Calculations on ordered Ge₀.₇₅Si₀.₂₅ (#166) (ε_biax = +3% in the (0001) plane) with Tersoff (force field) yield a mean atomic volume of 23 A^3/atom.
Calculations on BiGa₂O₆Sc (#146) with PBE yield an elastic-constant Debye temperature TD of 427.4 K.
With MS2, we obtain for a sheet of Sb2Br2ClI3 (remark: doubtful: it includes the strain energy of another functional's geometry) a formation enthalpy of -0.6 eV atom⁻¹.
Calculations on ordered HgS₀.₅Te₀.₅ (#123) (keeping the Eu₂STe lattice) with PBE yield a mean nearest-neighbour distance of 3.118 angstrom and an average nearest-neighbor distance at the 6-coordinate Hg site of 3.120 angstrom.
With rVV10, we obtain for MgNiS₂ (#227) a net spin moment of 0.4 μ_B/atom.
With LDA, we obtain for AgCuAl2 (P3m1) an average DOS within approximately ±0.2 eV of the Fermi level of 0.276 states/eV per atom and an average electron speed at the Fermi level of 8.503 10⁵ m/s.
With SCAN, we obtain for Al₂As₃In₂N (#6) an average DOS within approximately ±0.2 eV of the Fermi level of 0.071 states/eV per atom.
With PBEsol, we obtain for a sheet of Sc2BiSbSe4Te2 a computed Eg^dir of 1.382 eV.
Calculations on AlCuRu (#216) (ε_biax = -1.5% in the (111) plane) with RPBE yield a strain energy per atom of 2.214 meV/atom.
Calculations on ordered Sr₀.₅Ca₀.₅Mg₂Sb₂ (#10) with PBEsol (remark: without LO-TO splitting) yield a highest optical phonon frequency at Γ of 264 cm-1.
With HSE06@PBE, we obtain for ordered SrBr₁.₅I₀.₅ (#187) (ε_biax = +0.75% in the (101̄0) plane) a computed Eg^dir of 4.110 eV.
With PBEsol, we obtain for CNNbTa (#160) an average DOS within approximately ±0.2 eV of the Fermi level of 0.294 states/eV per atom and an average electron speed at the Fermi level of 7.786 10⁵ m/s.
Experiment gives unstrained AgInS2 (I-42d) a volume of 24.16 Å³/atom (diffraction). Calculations on chalcopyrite silver indium sulfide (ε_biax = -2% in the (110) plane) with PBEsol yield a mean atomic volume of 23 A^3/atom.
Calculations on MgScGe2 (Amm2) (+1.6% biaxial strain in the (001) plane) with PET-OMAD-S (machine-learned potential) yield a strain energy per atom of 4.820 meV/atom and a direction-averaged in-plane stress σip (positive for tension) of 2.480 GPa.
With r2SCAN, we obtain for Ge2Bi2Te5 (Cm) (+2.25% uniaxial strain along [100]) a mean atomic volume of 34 A^3/atom.
With PBE+U, we obtain for RbCo2Ta3O10 (P4/mmm) a largest on-site spin moment of 2.740 μ_B.
Calculations on Co₉TaTiW (#156) (-2.4% [0001] uniaxial strain) with EAM (force field) yield a strain energy per atom of 6.160 meV/atom and a σ_uniaxial (tensile > 0) of -6.585 GPa.
Calculations on gamma′-Fe₃NNi with PBEsol yield a spin polarisation near the Fermi level of -47.36 %.
Experimentally, CuAlO2 (rhombohedral delafossite, R-3m) has a highest zone-centre phonon of 767.2 cm⁻¹ (Raman spectroscopy). Calculations on copper aluminum oxide (CuAlO₂) (#122) with SevenNet-l3i5 (machine-learned potential) (remark: without LO-TO splitting) yield a highest optical phonon frequency at Γ of 718 cm-1.
With PET-MAD-S 1.6 (machine-learned potential), we obtain for ordered Si₀.₅Ge₀.₂₅Sn₀.₂₅ (#6) (under biaxial strain of +4.5% in the (010) plane, other dimensions fixed) a strain energy per atom of 44.98 meV/atom and a direction-averaged in-plane stress σip (positive for tension) of 5.971 GPa.
Calculations on ordered Ba₀.₅Ca₀.₅MnBi₂ (#99) (ε_biax = -1% in the (100) plane) with PBE (remark: not the ground state) yield a net spin moment of 1.0 μ_B/atom.
Calculations on ordered Cd₀.₂₅Hg₀.₂₅Zn₀.₅S (#8) with PBE yield an average electron effective mass of 0.11 mₑ.
With PET-OMat-S (machine-learned potential), we obtain for Mg3Zn3S5Se (P3m1) a lowest ω_opt(Γ) (< 0 if imaginary) of 32.70 cm-1.
Experimentally, BP (zincblende, F-43m) has an electron mass of 0.67 m_e (300 K). Calculations on wurtzite boron phosphide (#186) with TASK yield an average electron effective mass of 0.32 mₑ.